{"compound": "rock-salt NaF", "space_group": "Fm-3m", "system": "at 8 GPa", "method": "HSEsol", "calculated Eg^dir [eV]": 9.280, "lab value": "NaF (Fm-3m) at ambient pressure: band gap = 11.5 eV"}
{"compound": "calcium magnesium nitride", "space_group": "P3̄m1, #164", "method": "PBEsol", "direction-averaged hole mass mh (harmonic mean) [m_e]": 0.456, "G_VRH [GPa]": 77.68, "E_Hill [GPa]": 187.9, "elastic stiffness c11 [GPa]": 223.4, "elastic stiffness c12 [GPa]": 66.58}